At the GGA-PBEsol level, a CoPt4Pd(110) slab (P4/mmm) (7.7 Å thick film) shows a net magnetic moment of 0.52 μB per atom. At the rMS-RPBEl level, the (110) surface of Rh2CoAl (Fm-3m) (4.2 Å film) shows a net magnetic moment of 0.78 μB per atom. At the LDA level, a Co3Al(110) slab (Fm-3m) (7.9 Å thick film) shows a net magnetic moment of 0.91 μB per atom. According to HSE, a (100) film of BaSr8Ca4 (~7 Å thick, indexed on the ordered crystal's axes, outermost Ca replaced by Eu) has a net magnetic moment of 1.26 μB per atom. At the r²SCAN level, the (100) surface of CoNiInSb (P21) (4.9 Å film) shows a net magnetic moment of 0.49 μB per atom. At the MS2 level, HfV (Pm-3m) shows a net magnetic moment of 1.43 μB per atom. According to HSE, Ti3Pd2 (P4/mmm) has a net magnetic moment of 0.36 μB per atom. According to HISS, VSnS4 (P2/c) has a net magnetic moment of 0.17 μB per atom. At the LDA level, NbVAu10 (C2/m) (remark: not the ground state) shows a net magnetic moment of 0.20 μB per atom. According to r²SCAN, the (110) face of dipotassium hexabromoosmate (K2OsBr6) (C2/m) (11.7 Å thick film) has a net magnetic moment of 0.22 μB per atom. At the HISS level, HNiOCl (R3m) shows a net magnetic moment of 0.50 μB per atom. At the GGA-PBEsol level, a LaCoSb2(100) slab (P4/nmm) (6.5 Å thick film) shows a net magnetic moment of 0.03 μB per atom. At the r2SCAN+D3(BJ) level, a sheet of FeTaTe3 (P21/m) (2 layers) shows a net magnetic moment of 0.42 μB per atom. At the HSE level, Co3LiGa2 (P4/mmm) shows a net magnetic moment of 0.96 μB per atom. At the r²SCAN level, a CrMnRuSb(110) slab (F-43m) (4.3 Å thick film) shows a net magnetic moment of 2.02 μB per atom. At the LDA level, Nb3VTe8 (R-3m) (remark: not the ground state) shows a net magnetic moment of 0.12 μB per atom. According to GGA-PBEsol, a TiMnRuSn(110) slab (F-43m) (6.5 Å thick film) has a net magnetic moment of 0.59 μB per atom. As measured, NiTiO3 (R-3) has a saturation moment per atom of 0.446 μB (in a saturating field, 1.5 K, pulsed-field magnetisation). According to LDA+U, ilmenite NiTiO3 (R-3) (remark: not the ground state) has a net magnetic moment of 0.40 μB per atom. According to HISS, a Rb2VSe5(001) slab (C2) (14.8 Å thick film) (remark: not the ground state) has a net magnetic moment of 0.04 μB per atom. According to HSE06+D3(BJ), K2RuOsO2Cl8 (P-1) has a net magnetic moment of 0.14 μB per atom. At the HISS level, a MnCu3Al4(110) slab (P4/mmm) (6.2 Å thick film) shows a net magnetic moment of 0.48 μB per atom. At the HSE level, CoAg2Cu3 (P-3m1) (remark: doubtful: the cells may be in different spin or electronic states, so their differences needn't come from the stated change) shows a net magnetic moment of 0.32 μB per atom. According to N12, a Co2Pt(001) slab (I4_1/amd) (11.0 Å thick film) has a net magnetic moment of 1.29 μB per atom. At the GGA-PBEsol level, a Fe3As(111) slab (Pm-3m) (6.2 Å thick film) shows a net magnetic moment of 1.79 μB per atom. At the LDA level, a (100) film of Sr2RhCuO6 (approx. thickness 10 Å, C instead of the outermost O) (remark: doubtful) shows a net magnetic moment of 0.13 μB per atom. According to r²SCAN, V4AgTe8 (F-43m) has a net magnetic moment of 0.53 μB per atom. At the GGA-PBEsol level, the (001) surface of U2RhC2 (I4/mmm) (12.3 Å film) shows a net magnetic moment of 0.38 μB per atom. According to r2SCAN+rVV10, the (010) surface of Ag2MnCr2S6 (C2/m) (15.4 Å film) has a net magnetic moment of 0.82 μB per atom. According to N12, Ti4Ir2Co4NiPtAl4 (I-42m) has a net magnetic moment of 0.18 μB per atom. According to LDA, MnAl (Pm-3m) has a net magnetic moment of 0.89 μB per atom. According to LDA, a (10-10) film of Ta2Fe3Co (~12 Å thick, indexed on the ordered crystal's axes, outermost Fe replaced by Ru) has a net magnetic moment of 0.46 μB per atom. At the HSE level, Co2Ag3Cu3 (C2/m) shows a net magnetic moment of 0.49 μB per atom.